1. Pt3B [Pnma]: PBEsol cell volume per atom 13.0 Å^3/atom
2. orthorhombic CuAlNBr [I2$_{1}$2$_{1}$2$_{1}$], +1.6% equibiaxial strain in (001): PET-MAD-S 1.6 (machine-learned potential) cell volume per atom 16.6 Å^3/atom
3. karrooite (magnesium dititanate) [Cmcm]: SevenNet-l3i5 (machine-learned potential) cell volume per atom 11.7 Å^3/atom [experiment: volume = 11.37 Å³/atom (diffraction)]
4. Th2Pd [I4/mcm]: PBEsol cell volume per atom 25.5 Å^3/atom [experiment: volume = 26.55 Å³/atom (diffraction)]
5. diamond cubic Si [Fd-3m]: LDA cell volume per atom 19.8 Å^3/atom [experiment: volume = 20.02 Å³/atom (diffraction)]
6. monoclinic Sr$_{2}$RuNbO$_{6}$ [C2/m]: SevenNet-0 (machine-learned potential) cell volume per atom 13.0 Å^3/atom
7. CaMg14Nb [P-6m2]: PBEsol cell volume per atom 22.7 Å^3/atom
8. rhombohedral SnBiSbS$_{4}$ [R3m]: rev-vdW-DF2 cell volume per atom 25.2 Å^3/atom
9. Zr2Ti2CoPt [C2/m], +1% biaxial strain in the (100) plane: EAM (force field) cell volume per atom 17.7 Å^3/atom
10. tetragonal Ga$_{3}$Al [I4/mmm], under an applied pressure of 4 GPa: LDA cell volume per atom 16.0 Å^3/atom
11. hexagonal Li$_{3}$Ag [P6$_{3}$/mmc]: PBE cell volume per atom 17.0 Å^3/atom
12. rhombohedral Hf$_{3}$Ti$_{3}$N$_{4}$ [R32], under an applied pressure of 16 GPa: PET-OMat-S (machine-learned potential) cell volume per atom 11.9 Å^3/atom